InAuPd$_{4}$ (space group C2/m) | GGA-PBEsol | average volume per atom: 15.7 Å^3/atom
PtSn$_{2}$ZrS$_{8}$ (space group P3m1), +1% [1-100] uniaxial strain | rev-vdW-DF2 | harmonic mean of the directional hole effective masses: 1.636 mₑ | strain energy: 0.809 meV atom⁻¹ | stress along the uniaxial loading direction (positive for tension): 1.253 GPa
barium chromate (space group Pnma) | r2SCAN meta-GGA | average volume per atom: 15.5 Å^3/atom; vs lab value: volume = 15.38 Å³/atom (diffraction)
Al6BSb7 (space group R3m) | r2SCAN meta-GGA | formation energy per atom: -0.08 eV per atom